How well do first-principles methods describe KAuI4 (P21/c)?

Volume. Measurements give 38.89 Å³/atom (diffraction). Calculations give 38.55 Å³/atom with r2SCAN+rVV10, 38.09 Å³/atom with PBEsol, 40.92 Å³/atom with r²SCAN, 38.28 Å³/atom with PET-OMAD-S (machine-learned potential) and 42.96 Å³/atom with HSE06.